Compound & Space group & System & observed & Functional & Remark & Result \\
\hline
Hf4Zr3Ti3Rh2 & R-3m & - & - & DFT-PBEsol & - & calculated band gap 0.00 eV \\
orthorhombic N4 W1 Zn3 & Pmn2$_1$ & Bi incorporated on the Zn sublattice (site 2 of 2), sublattice concentration 1/12 & undoped N4 W1 Zn3 (Pmn21): band gap = 4.0 eV (powder, diffuse reflectance) & r2SCAN0 & doubtful & calculated widest gap near the Fermi level 1.695 eV \\
Zr3Au2Al & Fd-3m & Mo substituting for Zr, 1 in 12 & - & DFT (LDA) & doubtful: it includes the strain energy of another functional's geometry & substitution energy 1.33 eV \\
orthorhombic Rh2 Ta1 & Cmmm & - & - & optB88-vdW & - & volume 15.3 Å³ per atom \\
orthorhombic Br2 Cl2 Cs2 I2 Sn1 & Fmmm & - & - & M06-SX & doubtful & hole mass (harmonic mean over directions) 1.014 m_e \\
(11$\bar{2}$0)-oriented trigonal Al6 Co1 Cu3 surface & P3m1 & 4.1 Å thick film & - & SevenNet-0 (machine-learned potential) & - & surface energy 1.10 J/m² \\
ZrTa2WC4 & I-4m2 & neutral W vacancy, 32-atom cell & - & vdW-DF-cx & - & density of states within about 0.4 eV of the Fermi level 0.309 states/eV per atom \\
La2Zn5Sn & P21/m & - & - & DFT-PBEsol & - & density of states within about 0.4 eV of the Fermi level 0.482 states/eV per atom \\